Calculated properties

Calculations on boron nitride (space group P-6m2, hexagonal) (uniaxial strain ε = +1% along [1-100]) with DD-r²SCANH yield a theoretical band gap of 6.59 eV. Experiment gives unstrained BN (P-6m2) an optical gap of 6.04 eV (deep-UV cryogenic micro-photoluminescence of the exciton). Calculations on SrTiH4 (space group R-3m) (at 4 GPa) with HSE06 yield a theoretical band gap of 0.00 eV. Calculations on Hg4SeS (space group R-3m) (on the lattice of In4SeS) with HSE06 yield a theoretical band gap of 0.00 eV. With HSE06, we obtain for NiGeOS (space group P4/nmm, tetragonal) a theoretical band gap of 0.00 eV.